Simulation summary

When In3GaN4 [Cm] is calculated with MACE-MPA-0 (machine-learned potential), the lowest zone-center optical phonon frequency (negative if imaginary) is 91.57 cm⁻¹.
We ran DFT (r2SCAN) on V3MnAg2O8 [#159] and found that its magnetization M is 0.6 μB per atom.
When Sn2Cu [#38] (at 1.5 GPa) is calculated with DFT (PBEsol), the average volume per atom is 22 A^3/atom.
When 413 MAX phase AlTi4N3 is calculated with DFT (PBEsol), the a is 2.964 angstrom, the c-axis length is 23.27 angstrom, the density is 4.886 g cm⁻³ and the mean nearest-neighbour distance is 2.165 angstrom. Experimentally, it has a = 2.991, c = 23.4 Å (hexagonal) and a density of 4.6 g/cm³ (polycrystal, under 1 vol% TiN).
When MoSc3N [#221] is calculated with WC, the near-Fermi-level density of states (DOS, window half-width ≈ 0.2 eV) is 1.026 states/eV per atom.
We ran PBE+U on Ga2Mn2Lu2O9 [#55] and found that its magnetization M is 0.0 μB per atom.
When Hf4S7Se [R3m] is calculated with MACE-MPA-0 (machine-learned potential), the C44 is 25.05 GPa.
When FeMnGe4 [#97] is calculated with DFT (PBEsol), the near-Fermi-level density of states (DOS, window half-width ≈ 0.2 eV) is 0.543 states/eV per atom, the spin polarization near the Fermi level is -23.63 % and the maximum site-projected spin moment is 1.361 μB.
When WZr4C5 [#166] (+2% biaxial strain in the (0001) plane) is calculated with DFT (LDA), the near-Fermi-level density of states (DOS, window half-width ≈ 0.2 eV) is 0.249 states/eV per atom.
We ran rSCAN on hcp Y [#194] and found that its near-Fermi-level density of states (DOS, window half-width ≈ 0.2 eV) is 1.805 states/eV per atom.
We ran DFT (r2SCAN) on Al2GaPAs2 [#156] and found that its average volume per atom is 22 A^3/atom.
We ran DFT (PBEsol) on gamma′-Ni3Al [#221] (on the lattice of MnNi3) and found that its near-Fermi-level density of states (DOS, window half-width ≈ 0.2 eV) is 0.899 states/eV per atom, its spin polarization near the Fermi level is -37.66 %, its maximum site-projected spin moment is 0.235 μB, its unscreened plasma energy averaged over polarisation directions is 4.428 eV and its mean ρ0 × λ over crystal directions is 9.408 10⁻¹⁶ Ω m². Experiment gives unstrained Ni3Al (cubic Cu3Au type (L1_2), Pm-3m) an ordered moment of 0.075 μB (for Ni, magnetisation).